Calculated properties

With HSE06, we obtain for a nitrogen atom occupying an oxygen lattice site (site 6 of 12) in gamma-CuMoO4 (sublattice concentration 1/24) a theoretical gap between filled and empty levels of 1.004 eV, a net spin moment of the cell of 5 μB and a largest spin moment on one atom of 0.774 μB.
With HSE06, we obtain for an oxygen atom occupying a nitrogen lattice site (next to 1 Al and 5 Sc) in YSc3Al2N6 (yttrium scandium aluminum nitride) (Cm) (16.7% O doping) a theoretical widest gap near the Fermi level of 1.839 eV and a theoretical gap between filled and empty levels of 0.000 eV.
With GGA-PBEsol, we obtain for a (101) film of TaRu3Ge2 (about 11 Å thick (on the ordered crystal's own axes), with Ni for the outermost Ru) a work function of 4.9 eV.
Calculations on a neutral interstitial copper atom in ordered Ba0.5Sr0.5Te (R-3m) (supercell of 28 atoms) with r²SCAN yield a largest shift of a host atom of 0.194 Å.
Calculations on a (010) slab of BaCuBiSe3 (barium copper bismuth selenide) (P2_1/m) (4.2-Å-thick slab) with GGA-PBEsol yield an electron affinity of 3.1 eV.
Calculations on a boron atom occupying a carbon lattice site (next to 6 Hf) in Hf2ZrC2N (P3m1) (25% B doping) with optB86b-vdW yield a density of states within about 0.4 eV of the Fermi level of 0.243 states/eV per atom.
With r²SCAN, we obtain for the (100) surface of BaIrPdIn2 (P4/nmm) (7.0 Å film) a theoretical band gap of 0.0 eV.
Calculations on a neutral sulfur-on-selenium antisite (site 2 of 4) in Ge6SSe4Te (P3m1) (vs. pure elements, 36 atoms/cell) with r²SCAN yield a formation energy of 0.0 eV.
With PET-OMat-S (machine-learned potential), we obtain for Cu substituting for Fe in L12 Fe3Pt (Pm-3m) (1 in 24) a substitution energy of 0.0 eV.
In the lab, BaPdSi3 (I4mm) shows a = 4.396 Å (X-ray powder diffraction). Calculations on BaPdSi3 (barium palladium silicide) (I4mm) with r²SCAN yield a lattice constant a of 4.418 Å and a lattice constant c of 10.22 Å.
With GGA-PBEsol, we obtain for intermetallic VFe2SnPb2 (Amm2) a net magnetic moment of 0.8 μB/atom.
With GFN1-xTB (tight binding), we obtain for a neutral germanium vacancy (site 6 of 7) in Ge11Si (R3) (supercell of 48 atoms) a theoretical gap between filled and empty levels of 0.000 eV.